| compound | symmetry | experimental value | functional | result |
|---|---|---|---|---|
| KC2O3F3 | Pm | - | HSE06 | computed least direct gap 7.88 eV |
| ilmenite-type ZnTiO3 | R-3 | band gap = 3.06 eV, density = 5.12 g/cm³ (298 K) | r2SCANh | computed least direct gap 4.48 eV; density 5.23 g/cm³ |
| cubic Na<sub>3</sub>TeF | Pm-3m, No. 221 | - | HSE06+D3 | computed least direct gap 3.89 eV; density 3.79 g/cm³; energy above competing phases -39 meV/atom |
| tetragonal Na<sub>3</sub>SbS<sub>4</sub> | - | - | HSE06 | computed least direct gap 3.12 eV |
| tetragonal K<sub>2</sub>CdGe<sub>2</sub>F<sub>12</sub> | P-4, No. 81 | - | HSE06 | computed least direct gap 7.65 eV |
| hexagonal ordered W<sub>0.25</sub>Mo<sub>0.75</sub>Se<sub>0.5</sub>S<sub>1.5</sub> | P-6m2, No. 187 | - | HSE06 | computed least direct gap 1.04 eV |
| zinc blende GeC | F-43m, No. 216 | - | HSE06 | computed least direct gap 4.54 eV |
| rhombohedral calcium uranium oxide (Ca<sub>3</sub>UO<sub>6</sub>) | R-3, No. 148 | - | HSE06 | computed least direct gap 4.16 eV |
| tetragonal barium silver mercury oxide (BaAg<sub>2</sub>Hg<sub>2</sub>O<sub>4</sub>) | P4/nbm, No. 125 | - | r2SCAN | computed least direct gap 1.85 eV |
| monoclinic Ba<sub>2</sub>Ti<sub>2</sub>SiO<sub>8</sub> | Pc, No. 7 | - | PBE0 | computed least direct gap 6.37 eV; density 4.27 g/cm³ |
| UO3 | Pm-3m | UO3 (P21): band gap = 2.17 eV (experimental value quoted from Idriss) | HSE06 | computed least direct gap 3.63 eV |
| LiNbO3-type LiOsO<sub>3</sub> | - | - | HSE06 | computed least direct gap 2.00 eV |
| rhombohedral gallium chromium sulfide (GaCr<sub>3</sub>S<sub>6</sub>) | R3, No. 146 | - | HSE06 | computed least direct gap 1.94 eV |
| Na7(HPO4)2(PO4) | Pmn21 | - | HSE06 | computed least direct gap 5.73 eV |
| rhombohedral Na<sub>2</sub>Zr<sub>3</sub>H<sub>4</sub>O<sub>5</sub> | R3m, No. 160 | - | r2SCAN+rVV10 | computed least direct gap 1.98 eV |
| monoclinic Te<sub>3</sub>Cl<sub>2</sub> | P2<sub>1</sub>/c, No. 14 | band gap = 1.35 eV (single crystal, electrical conductivity vs temperature) | r2SCAN+rVV10 | computed least direct gap 1.57 eV |